Formula	Space group	System	Method	Remark	Result	experiment
NaAgSe	P4/nmm	-	DFT (PBEsol)	doubtful	elastic modulus C44 16.42 GPa; ν_H 0.311; longitudinal sound speed in the polycrystalline material 3.407 km s⁻¹; polycrystalline transverse sound velocity 1.784 km s⁻¹; Θ_D (elastic) 214.8 K	-
Ag1 Al1 O2	P3m1	-	MACE-MPA-0 (machine-learned potential)	without LO-TO splitting	highest-frequency Γ mode without LO–TO splitting 882 cm⁻¹	Ag1 Al1 O2 (3-layer polytype, R-3m): highest zone-centre phonon = 711 cm⁻¹ (powder, Raman)
alpha-Zr	P63/mmc	+1% uniaxial strain along [0001]	DFT (r2SCAN)	-	lowest optical phonon frequency at Γ (imaginary shown as negative) 87.94 cm⁻¹	-
NbW2MoSe8	Pmm2	+1.5% biaxial strain in the (010) plane, other dimensions held	r2SCAN+D3(BJ)	-	energy relative to the unstrained structure 6.364 meV atom⁻¹; mean biaxial stress (tension positive) 3.232 GPa	-
WCrN2	P3m1	-	DFT (PBEsol)	-	enthalpy of formation -0.42 eV per atom	-
Ca2VPtO6	C2/m	-	DFT (PBEsol)	-	density 6.442 g cm⁻³; mean NN distance 2.030 Å; lattice parameter a 9.839 Å; b-axis length 3.046 Å; lattice parameter c 7.263 Å; β angle of the conventional unit cell 91.06 degrees	-
C4 Mo1 Ti2 Zr1	C2/m	(001) in-plane biaxial strain of -1.5%	PET-MAD-S 1.6 (machine-learned potential)	-	average volume per atom 10.7 A^3/atom	-
marcasite-type RuSb2	Pnnm	+2.4% biaxial strain in the (001) plane, other dimensions held	DFT (PBE)	without LO-TO splitting	highest-frequency Γ mode without LO–TO splitting 208 cm⁻¹	-